| formula | space group | system | theory | remark | result | experiment |
|---|---|---|---|---|---|---|
| Ba2ZrTiO6 | Fm-3m | - | rigid-ion Morse (force field) | - | incompressibility 170 GPa | - |
| GaAl2Sb3 | Imm2 | +2.25% uniaxial strain along [010], other dimensions held | PBEsol | doubtful | orientationally averaged electronic relative permittivity ε$_r$,∞ 14.63; orientationally averaged refractive index in the long-wavelength limit 3.825 | - |
| cubic Co3TlN | Pm-3m | no spin | vdW-DF | - | density of states N(E) averaged over approximately E$_F$ ± 0.4 eV 1.444 states/eV per atom; ΔE vs. the FM-initialized calculation 81.48 meV per Co atom | - |
| wurtzite ZnS | P63mc | - | optB88-vdW | - | atomic volume 20.5 Å^3/atom | volume 19.81 Å³/atom (diffraction) |
| Ni$_3$Sn$_3$Sb | Cm, #8 | under biaxial strain of +1% in the (100) plane | vdW-DF-C09 | - | calculated E$_g$ 0.00 eV | - |
| 24R-carborundum | - | under biaxial strain of -1.5% in the (0001) plane | Vashishta (force field) | - | atomic volume 10.1 Å^3/atom | unstrained SiC (24-layer polytype, R3m): volume 10.37 Å³/atom (diffraction) |
| chalcopyrite beryllium silicon nitride | - | - | PBE0@PBE | - | calculated smallest direct gap 5.501 eV | - |
| Cr$_2$PtSe$_2$Te$_4$ | P3m1, #156 | - | PBE | - | calculated E$_g$ 0.00 eV | - |